DFT results

GFN1-xTB (tight binding) run on NbW₃S₈ (niobium tungsten sulfide) (Cm) finished: mean atomic volume = 16.6 Å3/atom
rev-vdW-DF2 run on GaBNAs (P3m1) finished: mean atomic volume = 14.2 Å3/atom
PBEsol run on Mg₃CdZn₂O₆ (magnesium cadmium zinc oxide) (Cm), +2.4% (001) biaxial strain finished: mean atomic volume = 12.7 Å3/atom
PET-MAD-S 1.6 (machine-learned potential) run on Sn₂GePb (R3m) finished: mean atomic volume = 34.0 Å3/atom
MACE-MPA-0 (machine-learned potential) run on rhombohedral Ba₂BiTaO₆ finished: mean atomic volume = 16.3 Å3/atom
PET-OMat-S (machine-learned potential) run on Mn6Pt5Ni (Pmmm) finished: mean atomic volume = 14.6 Å3/atom
PBE+D3(BJ) run on MoReSe₄ (molybdenum rhenium selenide) (P6̄m2), pressurized to 1.5 GPa finished: mean atomic volume = 18.8 Å3/atom
r²SCAN run on D022 niobium trialuminide (I4/mmm), +3.6% [001] uniaxial strain finished: mean atomic volume = 16.1 Å3/atom
SevenNet-0 (machine-learned potential) run on ordered Mg₀.₂₅Zn₀.₇₅O (Pm) finished: mean atomic volume = 12.4 Å3/atom
PET-OMAD-S (machine-learned potential) run on Al₂NP (P3m1), +2% (112̄0) biaxial strain finished: mean atomic volume = 15.3 Å3/atom
MACE-MPA-0 (machine-learned potential) run on LaBi₂O₄Br (P4/mmm) finished: mean atomic volume = 19.0 Å3/atom
SevenNet-0 (machine-learned potential) run on La₂ScAlO₆ (lanthanum scandium aluminum oxide) (R3̄) finished: mean atomic volume = 12.3 Å3/atom
PBE+D3(BJ) run on MoSeTe (P3m1), +0.75% biaxial strain in the (0001) plane finished: mean atomic volume = 22.1 Å3/atom
PET-OMat-S (machine-learned potential) run on LiMgBi intermetallic (P4/nmm) finished: mean atomic volume = 23.5 Å3/atom
PBEsol run on rhombohedral ScCuO₂, pressurized to 3 GPa finished: mean atomic volume = 12.4 Å3/atom [measured: ScCuO2 (R-3m) at ambient pressure: volume = 12.75 Å³/atom (diffraction)]
SevenNet-l3i5 (machine-learned potential) run on RbLiSe (rubidium lithium selenide) (F4̄3m) finished: mean atomic volume = 33.4 Å3/atom
PET-OMAD-S (machine-learned potential) run on SnMgO₂ (tin magnesium oxide) (P2₁/m) finished: mean atomic volume = 16.1 Å3/atom
LDA run on antimony sulfide (C2/m) finished: mean atomic volume = 22.9 Å3/atom [measured: Sb2S3 (Pnma): volume = 24.33 Å³/atom (225 K, diffraction)]
PBE run on KLuAg₈Sb₄ (potassium lutetium silver antimonide) (C2/m), pressurized to 1.5 GPa finished: mean atomic volume = 22.2 Å3/atom
PET-OMAD-S (machine-learned potential) run on 21R-silicon carbide finished: mean atomic volume = 10.3 Å3/atom [measured: SiC (P3m1): volume = 10.34 Å³/atom (diffraction)]
r²SCAN run on LiAg₂Sn intermetallic (P4/mmm) finished: mean atomic volume = 18.2 Å3/atom [measured: LiAg2Sn (Fm-3m): volume = 17.90 Å³/atom (293 K, diffraction)]
PBE+D3(BJ) run on ordered In₂CTe₀.₅Se₀.₅ (R3m) finished: mean atomic volume = 23.5 Å3/atom
MACE-MPA-0+D3(BJ) (machine-learned potential) run on SnGe4SiN8 (Pm) finished: mean atomic volume = 12.8 Å3/atom
PBEsol run on Cu2SSe (R-3m) finished: mean atomic volume = 15.0 Å3/atom